First-principles data

WMoS4 in P-6m2, neutral Mo vacancy, under +3% of biaxial strain in the (0001) plane, 24-atom cell, from the pure elements | PET-OMat-S+D3(BJ) (machine-learned potential) | formation energy E_f 6.56 eV
hexagonal Nb1 S4 W1 in P-6m2, phosphorus-on-sulfur substitution (next to 3 W), 6.25% P | PBE+D3(BJ) | a 3.234 Å | c-axis lattice parameter 11.87 Å | average nearest-neighbor distance at the 3-coordinate dopant site 2.429 Å | ΔV_atom/V_atom -0.463 %
TiVS4 in P2/m, sheet, 1 layer | LDA | work function φ 5.85 eV
BaSrZnTeO6 in F-43m | PBE | formation energy -1.80 eV/atom
hexagonal ReB₂ | LDA | density of states within about 0.4 eV of the Fermi energy 0.212 states/eV per atom
monoclinic ordered W₀.₅Mo₀.₅SSe in Cm | HSE06@PBE | calculated min. direct gap 1.942 eV; vs lab value: W0.5Mo0.5SSe (alloy, P63/mmc): optical gap = 1.74 eV (nanostructure, UV-Vis absorbance)
tetragonal Ba2 Mn1 Sb4 Ti1 in I-4m2, (100) facet, 8.9 Å film | PBE (remark: doubtful) | density of states within about 0.2 eV of the Fermi energy 0.413 states/eV per atom | spin polarization around the Fermi energy -13.94 % | max. atomic spin moment ms 3.486 Bohr magnetons
AlGa3Sb4 in P-43m | r²SCAN | atomic volume 29.0 Å³/atom
trigonal As2 In3 N1 in P3m1, neutral indium vacancy (next to 4 As), 24-atom cell | PBE | density of states within about 0.4 eV of the Fermi energy 0.288 states/eV per atom
trigonal Hf1 Se6 Sn1 Zr1 in P312 | PBE+D3(BJ) (remark: doubtful) | second-order elastic constant C44 9.84 GPa | Poisson's ratio (Voigt–Reuss–Hill average) 0.258
Ti3Co3Ge2Si in P3, Pb substituting for Ge (next to 6 Co and 3 Ti), 1 in 6 | rSCAN | density of states within about 0.4 eV of the Fermi energy 0.668 states/eV per atom
rhombohedral As4 Cd1 Ga4 S1 in R3m, (11-20) facet, 6.0 Å film | LDA | calculated band-gap energy 0.57 eV
SnCSi6 in R3m, (11-20) surface, 7.5 Å film | LDA | work function φ 4.59 eV
BaSrZrTiO6 in I-4, (100) surface, 8.6 Å film | PBEsol | EA 3.15 eV
orthorhombic Mo1 Si1 Ti1 in Ima2 | PET-MAD-S 1.6 (machine-learned potential) | modulus of rigidity (Hill average) 114.5 GPa | Hill Young's modulus EH 279.9 GPa | Poisson's ratio (Voigt–Reuss–Hill average) 0.223
3R-WS2 in R3m, sheet, 4 layers | PBE (remark: doubtful) | EA 3.89 eV
Mn3Ir in P63/mmc, (0001) surface, 4.0 Å film | PBE (remark: doubtful: it includes the strain energy of another functional's geometry) | surface energy per unit area 2.77 J m⁻²
monoclinic ordered Cd₀.₂₅Mg₀.₂₅Zn₀.₅Te in Pm | PBEsol | reciprocal of the direction-averaged inverse hole effective mass 0.269 mₑ | modulus of rigidity (Hill average) 16.48 GPa | Hill Young's modulus EH 43.83 GPa | maximum zone-centre phonon frequency ω_max of the modelled cell 260.7 cm⁻¹ | mixing enthalpy with respect to Pm CdZn₃Te₄ and Pm CdMg₃Te₄ 13.99 meV per atom | Poisson's ratio (Voigt–Reuss–Hill average) 0.330
rhombohedral Mg1 S2 in R-3m, (11-20) facet, 5.9 Å film | PBEsol | calculated min. direct gap 1.351 eV
Hf3W3Mo2N8 in Pm | LDA | ρ 13.98 g/cc | ⟨dNN⟩ 2.166 Å | a 5.029 Å | lattice constant b 5.666 Å | c-axis lattice parameter 5.798 Å | β (conventional cell) 90.03 °
tetragonal ordered In₀.₂₅Ga₀.₂₅Al₀.₅N in I-4, (100) facet, 6.8 Å film | PET-OMAD-S (machine-learned potential) | surface energy per unit area 2.53 J m⁻²
paramelaconite (Cu₄O₃), neutral oxygen self-interstitial, 28-atom cell | PBE | max. displacement of host atoms 0.171 Å
Hf2ZrSe3Te3 in P3m1 | PBE+D3(BJ) | second-order elastic constant C33 47.28 GPa | second-order elastic constant C44 17.05 GPa | Poisson's ratio (Voigt–Reuss–Hill average) 0.205
rhombohedral ordered MgS₀.₂₅Se₀.₇₅ in R3m | AM05 | calculated largest gap near EF 2.765 eV | calculated energy separation between the highest filled and lowest empty states 2.765 eV